Within DFT-PBEsol, Hf2ZrScNb4 (space group Cmm2) (Cmm2 order with 0% unlike pairs) is found to have a cell volume per atom of 19.6 Å^3/atom.
Within DFT-r2SCAN, La2Zn3Si (space group Fmmm) is found to have a ΔEf of -0.53 eV/atom.
Within DFT-PBEsol, UCoGa (space group P-62m) (+1.6% biaxial strain in the (0001) plane) is found to have a cell volume per atom of 16.0 Å^3/atom.
Within rVV10, CrSeBr (space group C2/m) is found to have an electron effective mass of 0.60 m₀.
Tm2O2Se (space group P-3m1) was studied in DFT-HSE06 (remark: doubtful), where its computed E_gap equals 1.78 eV.
Hf10PdPt (space group C2/m) was studied in DFT-r2SCAN, where its ΔEf equals -0.23 eV/atom.
Hg3S2Te (space group Cc) (Cc order) was studied in PET-OMat-S (machine-learned potential), where its ΔEf equals -0.12 eV/atom.
HfWTi3C5 (space group R3m) was studied in PET-MAD-S 1.6 (machine-learned potential) (remark: without LO-TO splitting), where its highest optical phonon frequency at Γ equals 705 cm-1.
CsAlAsH (space group P3m1) (+1.6% biaxial strain in the (0001) plane) was studied in GW (G0W0 from PBE), where its computed E_gap equals 2.50 eV.
Within HISS, Ca2MgPt4Ge3 (space group P-4m2) (-1% biaxial strain in the (110) plane) is found to have a density of states N(E) averaged over approximately EF ± 0.2 eV of 0.396 states/eV per atom.
Within GW (G0W0 from r²SCAN), Na4CdAs2 (space group R-3m) (-1.2% biaxial strain in the (0001) plane) is found to have a computed direct band gap of 1.576 eV.
C3H5N9 (space group P-1) (-3% biaxial strain in the (001) plane) was studied in evGW0@r²SCAN, where its computed E_gap equals 6.76 eV.
Within DFT-PBEsol, Cs2U2O7 (space group C2/m) (+2.25% biaxial strain in the (001) plane) is found to have a strain energy of 11.24 meV per atom and an avg. in-plane stress (+ = tension) of 3.937 GPa.
Within DFT-PBEsol, cubic KCdF3 (space group Pm-3m) (remark: doubtful) is found to have a hole effective mass (harmonic mean over directions) of 1.000 m₀.
Within WC, YAgO3 (space group R-3c) is found to have a cell volume per atom of 12.3 Å^3/atom.
Within DFT-PBEsol, BaGd2Se3 (space group P-3m1) (on the lattice of BaLa2Se3) is found to have an elastic stiffness constant C13 of 26.53 GPa, an elastic stiffness constant C33 of 71.74 GPa, an elastic stiffness constant C44 of 38.85 GPa, a maximum local spin moment of 6.783 Bohr magnetons, a VRH Poisson's ratio of 0.205 and a vL (polycrystal) of 3.497 km/s.
C6HF2N3O6 (space group C2) (at 1.5 GPa) was studied in GW (G0W0 from r²SCAN), where its computed E_gap equals 5.56 eV.
ordered Cd0.8Mg0.2S0.2Te0.8 (space group R3m) was studied in DFT-r2SCAN, where its cell volume per atom equals 32.9 Å^3/atom.
Within MACE-MPA-0 (machine-learned potential), Au4CoSn2S7 (space group C2) (remark: not the ground state) is found to have an incompressibility of 14 GPa.
Within DFT (LDA), Mn4GaTl (space group Cmmm) (remark: doubtful: it includes the strain energy of another functional's geometry) is found to have a ΔEf of 0.21 eV/atom.
Ba2NbSnO6 (space group P4/mmm) was studied in N12, where its computed E_gap equals 0.00 eV.
When SnTe (rock-salt, Fm-3m) is measured, the band gap is 0.3 eV (0 K, direct). SnTe (space group P21/m) was studied in rVV10, where its computed direct band gap equals 0.526 eV.
In experiments on ZrPd3 (P63/mmc), the volume is 15.74 Å³/atom (diffraction). Within DFT-r2SCAN, D024 ZrPd3 (space group P63/mmc) is found to have a cell volume per atom of 16.0 Å^3/atom.
Experiment gives C10H4F2O2S (Pnma) a = 19.837, b = 11.59, c = 3.708 Å (120 K, diffraction, on the paper's own axes). C10H4F2O2S (space group Pnma) was studied in HSE06+D3 (remark: doubtful: two programs disagree under rVV10), where its lattice parameter c equals 3.777 angstrom.
Within SevenNet-l3i5 (machine-learned potential), In4Ga3P6Sb (space group R3m) is found to have a GH of 34.66 GPa, a VRH Young's modulus of 87.21 GPa, an elastic stiffness constant C11 of 109.7 GPa, an elastic stiffness constant C12 of 37.83 GPa, an elastic stiffness constant C13 of 33.45 GPa and an elastic stiffness constant C33 of 112.3 GPa.
CoAg2Sn4 (space group C2/m) was studied in DFT-PBEsol, where its θD^el equals 260.2 K.
Within DFT-r2SCAN, CaLaAgSSe2 (space group Cmcm) is found to have a cell volume per atom of 25.3 Å^3/atom.
Within DFT-HSE06, CaCuAuSn2 (space group P-1) (remark: doubtful: it includes the strain energy of another functional's geometry) is found to have an E − E(P2/c ordering) of -1.523 meV per atom.
Sr2AgBi (space group Fm-3m) was studied in PBEsol0, where its computed E_gap equals 0.43 eV.
Within DFT-HSE06, Na2CN2 (space group C2/m) (+1% biaxial strain in the (001) plane) (remark: doubtful: the differences between the cells may be largely numerical noise or rounding) is found to have a computed E_gap of 4.23 eV.
Within PBE0@PBE, ordered Ge0.125Si0.875 (space group P-4m2) is found to have a computed direct band gap of 1.808 eV.
B2 RuAl (space group Pm-3m) (+1.6% biaxial strain in the (110) plane, other dimensions held) was studied in DFT-HSE06, where its density of states N(E) averaged over approximately EF ± 0.2 eV equals 0.647 states/eV per atom, its ⟨vF⟩ equals 6.542 10⁵ m/s, its strain energy equals 10.93 meV per atom and its avg. in-plane stress (+ = tension) equals 7.894 GPa.